DFT results

When CaPd4O8 (space group R-3m) (-1.5% biaxial strain in the (0001) plane) is calculated with DFT-LDA, the energy relative to the unstrained cell is 3.856 meV/atom and the mean in-plane stress, positive in tension is -3.310 GPa.
When theta-Al2O3 (space group C2/m) (+1.12% shear strain between [100] and [010]) is calculated with DFT (PBEsol) (remark: doubtful: the differences between the cells may be largely numerical noise or rounding), the electron effective mass is 0.37 m_e.
When U2RuGa8 (space group P4/mmm) (+0.8% uniaxial strain along [001]) is calculated with r2SCAN meta-GGA (remark: not the ground state; doubtful), the volume is 19 Å³/atom. When unstrained U2RuGa8 (P4/mmm) is measured, the volume is 18.53 Å³/atom (diffraction).
We ran DFT (PBEsol) on Sn5Zn2Se3Te4 (space group Imm2) and found that its density is 6.529 g/cm³, its mean distance to the nearest neighbour is 2.892 Å, its lattice constant a is 4.170 Å, its lattice constant b is 6.079 Å, its lattice constant c is 29.53 Å and its mean distance from the Sn site to its 6 nearest neighbours is 3.051 Å.
We ran r2SCAN meta-GGA on BaIrSn (space group P4/nmm) (on the lattice of BaIrGe) and found that its density of states within about 0.2 eV of the Fermi level is 0.715 states/eV per atom.
We ran mBJ on Ta4Ir5Bi5 (space group I-4) and found that its hole mass (harmonic mean over directions) is 0.676 m_e.
We ran MACE-MPA-0 (machine-learned potential) on LuNbO4 (space group P2/c) and found that its bulk modulus is 148 GPa.
We ran TASK on Mg5MnS6 (space group C2/m) (remark: doubtful) and found that its electron effective mass is 0.70 m_e.
We ran PET-OMat-S (machine-learned potential) on Mn3Ir (space group I4/mmm) and found that its shear modulus (Hill average) is 102.6 GPa, its Young's modulus (Hill average) is 247.9 GPa, its elastic constant C11 is 219.1 GPa, its elastic constant C12 is 111.2 GPa, its elastic constant C13 is 104.8 GPa and its elastic constant C33 is 197.5 GPa.
We ran DFT-LDA on L12 Fe3Al and found that its density of states within about 0.2 eV of the Fermi level is 0.989 states/eV per atom, its mean Fermi velocity is 2.527 10⁵ m/s, its spin polarisation near the Fermi level is -3.86 % and its largest spin moment on one atom is 1.989 μB. Experimentally, Fe3Al (D03, Fm-3m) has an ordered moment of 1.46 μB (for Fe, Fe1 site).
When B2AsBi (space group R3m) (-1% uniaxial strain along [11-20]) is calculated with DFT (PBEsol), the volume is 17 Å³/atom.
When Cu2UF6 (space group P321) is calculated with DFT (PBEsol), the largest spin moment on one atom is 1.781 μB.
We ran HSE06 hybrid DFT on CdHg3MgTe5 (space group R3m) (at 6 GPa) and found that its theoretical smallest direct gap is 0.876 eV.
We ran PET-OMat-S (machine-learned potential) on Ni2Mo2Si3Ge (space group P4mm) and found that its lowest optical phonon at the zone centre (negative if imaginary) is 43.17 cm⁻¹.
We ran DFT-LDA on NaNbO3 (space group P4mm) (+3.6% shear strain between [001] and [110]) and found that its energy relative to the unstrained cell is 2.310 meV/atom and its shear stress is 1.934 GPa.
When CsO2Cl (space group Cmcm) (-3% biaxial strain in the (100) plane) is calculated with mTASK, the hole mass (harmonic mean over directions) is 2.873 m_e.
When B5PAs3Sb (space group R3m) is calculated with GFN1-xTB (tight binding), the hole mass (harmonic mean over directions) is 0.206 m_e.
When Ca3Sc2ZrO9 (space group P-3m1) is calculated with MACE-MPA-0 (machine-learned potential), the lowest optical phonon at the zone centre (negative if imaginary) is -193.9 cm⁻¹.
We ran DFT (PBEsol) on TaCuSi (space group P6_3/mmc) (on the lattice of HfCuSi) and found that its bulk modulus is 141 GPa.
When Ta4Rh4As3P (space group Pm) is calculated with HSE06 hybrid DFT, the theoretical band gap is 0.0 eV.
We ran SevenNet-0 (machine-learned potential) on ScTaO4 (space group Cmmm) and found that its lowest optical phonon at the zone centre (negative if imaginary) is 44.17 cm⁻¹.
We ran r2SCAN+D3(BJ) on GeF4 (space group I-43m) (remark: doubtful: two programs disagree under rev-vdW-DF2) and found that its volume is 15 Å³/atom. In experiments on GeF4 (I-43m), the volume is 16.50 Å³/atom (diffraction).
When CoPt3 (space group P4/nmm) (on the lattice of CoMn3) is calculated with HSE06 hybrid DFT, the density of states within about 0.2 eV of the Fermi level is 0.610 states/eV per atom and the spin polarisation near the Fermi level is -5.60 %.
When MgCdS2 (space group Amm2) is calculated with HSE06 hybrid DFT, the elastic Debye temperature is 223.0 K.
We ran optPBE-vdW on CsLiHg4Bi2 (space group P3m1) and found that its density of states within about 0.2 eV of the Fermi level is 0.288 states/eV per atom.
When Y2TeO6 (space group I-42m) is calculated with DFT (PBEsol) (remark: doubtful: two programs disagree under PBEsol), the hole mass (harmonic mean over directions) is 2.002 m_e.
When Hf3TiS8 (space group R-3m) is calculated with rev-vdW-DF2, the shear modulus (Hill average) is 19.51 GPa, the Young's modulus (Hill average) is 49.98 GPa, the elastic constant C11 is 141.2 GPa, the elastic constant C12 is 27.95 GPa and the elastic constant C13 is 10.17 GPa.
We ran r2SCAN meta-GGA on InGa2Sc3N6 (space group Amm2) (-1% biaxial strain in the (001) plane) and found that its volume is 13 Å³/atom.
When MgCd4S3Te2 (space group R3m) (on the lattice of MgZn4S3Te2) is calculated with DFT (PBEsol) (remark: doubtful: the gap is so narrow that the bands may be inverted), the hole mass (harmonic mean over directions) is 0.266 m_e.
When Ge3SeTe2 (space group Pmmn) is calculated with r2SCAN meta-GGA, the hole mass (harmonic mean over directions) is 0.118 m_e.
We ran AM05 on InBi2S4 (space group Pbam) and found that its density of states within about 0.4 eV of the Fermi level is 0.396 states/eV per atom.
We ran DFT (PBEsol) on BaCrFeP2O8 (space group R3) and found that its magnetic moment is 0.5 μB/atom.